First-principles data

## tetragonal Ge1 Ni3 Pt3 Si2 [I-4m2, no. 119], at 4 GPa
DFT (r2SCAN) results
lattice constant a: 3.771 Å
lattice constant c: 17.80 Å
density: 11.68 g/cm³
mean distance to the nearest neighbour: 2.367 Å
shortest distance from Ni to its first shell of neighbours: 2.337 Å
longest distance from Ni to its first shell of neighbours: 2.832 Å

## monoclinic Pt1 Se6 Ti2 [C2/m, no. 12], at 6 GPa
r²SCAN+D3(BJ) results
lattice constant a: 15.06 Å
lattice constant b: 3.522 Å
lattice constant c: 7.030 Å
density: 7.094 g/cm³
mean distance to the nearest neighbour: 2.502 Å
shortest distance from Se to its first shell of neighbours: 2.494 Å

## rhombohedral Au3 Pt2 [R-3m, no. 166]
DFT (r2SCAN) results
lattice constant a: 2.843 Å
lattice constant c: 35.48 Å
density: 19.68 g/cm³
mean distance to the nearest neighbour: 2.843 Å
shortest distance from Au to its first shell of neighbours: 2.843 Å
longest distance from Au to its first shell of neighbours: 2.927 Å

## PdSBr [C2/m], -1.5% biaxial strain in the (001) plane
r²SCAN+rVV10 results
lattice constant a: 12.72 Å
lattice constant b: 3.385 Å
lattice constant c: 7.088 Å
density: 5.375 g/cm³
mean distance to the nearest neighbour: 2.290 Å
shortest distance from Br to its first shell of neighbours: 2.502 Å

## monoclinic Cu2 Hf1 S1 Se2 [C2/m, no. 12], under uniaxial strain of -2.4% in the [010] direction
hybrid DFT (HSE06) results
lattice constant a: 18.89 Å
lattice constant b: 3.728 Å
lattice constant c: 6.889 Å
density: 6.809 g/cm³
mean distance to the nearest neighbour: 2.400 Å
shortest distance from Se to its first shell of neighbours: 2.394 Å

## rhombohedral Cu4 Pt3 [R3m, no. 160], at 6 GPa
DFT (r2SCAN) results
lattice constant a: 2.676 Å
lattice constant c: 44.23 Å
density: 15.25 g/cm³
mean distance to the nearest neighbour: 2.553 Å
shortest distance from Cu to its first shell of neighbours: 2.472 Å
longest distance from Cu to its first shell of neighbours: 2.676 Å

## rhombohedral Ga1 S1 [R-3m, no. 166], at 2 GPa
HSE06+D3 results
lattice constant a: 3.552 Å
lattice constant c: 22.63 Å
density: 4.101 g/cm³
mean distance to the nearest neighbour: 2.312 Å
shortest distance from Ga to its first shell of neighbours: 2.312 Å
longest distance from Ga to its first shell of neighbours: 2.430 Å
expt.: Ga1 S1 (3-layer polytype, R-3m) at ambient pressure: a = 3.605, c = 23.45 Å (powder X-ray diffraction); Ga1 S1 (hexagonal, P63/mmc) at ambient pressure: density = 3.75 g/cm³

## rhombohedral Co1 Pd3 [R-3m, no. 166], at 5 GPa
DFT (PBEsol) results
lattice constant a: 2.678 Å
lattice constant c: 25.85 Å
density: 11.74 g/cm³
mean distance to the nearest neighbour: 2.582 Å
shortest distance from Co to its first shell of neighbours: 2.550 Å
longest distance from Co to its first shell of neighbours: 2.678 Å

## tetragonal Mg2 Pb2 Se5 Sn1 [I4/mmm, no. 139], at 8 GPa
DFT (r2SCAN) results
lattice constant a: 4.038 Å
lattice constant c: 28.18 Å
density: 7.058 g/cm³
mean distance to the nearest neighbour: 2.707 Å
shortest distance from Sn to its first shell of neighbours: 2.775 Å
longest distance from Sn to its first shell of neighbours: 2.855 Å

## tetragonal Co2 Cu2 Ti3 [I4/mmm, no. 139], at 6 GPa
DFT (PBEsol) results
lattice constant a: 2.949 Å
lattice constant c: 20.00 Å
density: 7.418 g/cm³
mean distance to the nearest neighbour: 2.496 Å
shortest distance from Co to its first shell of neighbours: 2.472 Å
longest distance from Co to its first shell of neighbours: 2.949 Å

## CSi7 [P-4m2], -1.5% uniaxial strain along [110]
DFT (r2SCAN) results
lattice constant a: 3.629 Å
lattice constant c: 10.47 Å
density: 2.513 g/cm³
mean distance to the nearest neighbour: 2.211 Å
shortest distance from C to its first shell of neighbours: 2.068 Å
longest distance from C to its first shell of neighbours: 2.068 Å

## InAl7N2As6 [Pmm2]
DFT (PBEsol) results
lattice constant a: 3.790 Å
lattice constant b: 7.720 Å
lattice constant c: 10.72 Å
density: 4.135 g/cm³
mean distance to the nearest neighbour: 2.213 Å

## BaHfP2O8 [P-3m1]
DFT (r2SCAN) results
lattice constant a: 5.249 Å
density: 4.700 g/cm³
mean distance to the nearest neighbour: 1.685 Å

## tetragonal Ag4 In1 Sb2 Sn1 [P-4m2, no. 115]
DFT (PBEsol) results
lattice constant a: 4.288 Å
lattice constant c: 9.164 Å
density: 8.953 g/cm³
mean distance to the nearest neighbour: 3.032 Å

## hexagonal Al2 C1 In1 [P6$_3$/mmc, no. 194]
DFT (r2SCAN) results
lattice constant a: 3.125 Å
lattice constant c: 13.94 Å
density: 5.093 g/cm³
mean distance to the nearest neighbour: 2.319 Å
shortest distance from Al to its first shell of neighbours: 2.076 Å
longest distance from Al to its first shell of neighbours: 2.076 Å

## CrPt2Al4 [R-3m]
DFT (r2SCAN) results
lattice constant a: 4.254 Å
lattice constant c: 20.52 Å
density: 8.525 g/cm³
mean distance to the nearest neighbour: 2.547 Å